Computed values

crystal, symmetry, case, theory, remark, result, lab value
Al4As3Sb, Cm, -, MACE-MPA-0 (machine-learned potential), -, shear modulus (Hill average) 31.75 GPa; Young's modulus (Hill average) 82.94 GPa, -
ordered Sc₀.₈In₀.₂N, I4/m, -0.8% isotropic strain within the (100) plane, PBE, -, volume 11.7 Å³ per atom, -
WVO4, Cmmm, -1.2% uniaxial strain along [100], MACE-MPA-0 (machine-learned potential), doubtful: it relaxed to a cell whose proportions differ from the given one's by over 8%, "energy relative to the unstrained cell 1.808 meV/atom; uniaxial stress, positive in tension -4.179 GPa", -
PbSiAs2, R3m, -, PET-OMAD-S (machine-learned potential), doubtful: it includes the strain energy of another functional's geometry, energy of formation 0.10 eV per atom, -
Fe₃Co₄Pt, Cmmm, uniaxial [001] strain of +2.4%, r2SCAN, -, net moment 2.05 μB per atom, -
AgAsO₂, C2, uniaxial [001] strain of +0.5%, PBEsol, -, "energy relative to the unstrained cell 0.032 meV/atom; uniaxial stress, positive in tension 0.250 GPa", -
FeNiP2Br2, Pm, -3.6% biaxial strain in the (001) plane, r2SCAN, doubtful: it relaxed to a cell whose proportions differ from the given one's by over 8%, "density of states within about 0.2 eV of the Fermi level 0.532 states/eV per atom; energy relative to the unstrained cell 14.83 meV/atom; mean in-plane stress, positive in tension -3.896 GPa", -
BeAu, Pm-3m, -, PET-OMat-S (machine-learned potential), -, volume 13.0 Å³ per atom, BeAu (P213): volume = 12.71 Å³/atom (diffraction)
TlNbC₂, P6₃mc, -, MACE-MPA-0+D3(BJ) (machine-learned potential), -, lowest optical phonon at the zone centre (negative if imaginary) 20.46 cm⁻¹, -
ordered Mg₀.₅Cd₀.₅Te, P4/mmm, uniaxial [001] strain of -1.5%, PBE, -, lowest optical phonon at the zone centre (negative if imaginary) 23.88 cm⁻¹, -
Li₆NBi, P6̄m2, -, SCAN, -, theoretical band gap 0.00 eV, -
MgSiN₂, P3m1, -, PET-OMat-S+D3(BJ) (machine-learned potential), -, energy of formation -1.00 eV per atom, -
TaNbC, P3m1, uniaxial [11̄00] strain of -1%, PET-OMAD-S (machine-learned potential), -, volume 13.7 Å³ per atom, -
Pt₂AgZn, Pmmm, "+2% equibiaxial strain in (100), other strain components zero", WC, -, density of states within about 0.2 eV of the Fermi level 0.363 states/eV per atom; mean Fermi velocity 7.675 10⁵ m/s, -
ordered Sn₀.₁₂₅Si₀.₃₇₅Ge₀.₅, Amm2, -, MACE-MPA-0 (machine-learned potential), -, volume 23.3 Å³ per atom, -
HgGa2S4, Ama2, -, GLLB-SC, -, hole mass (harmonic mean over directions) 0.546 m_e, -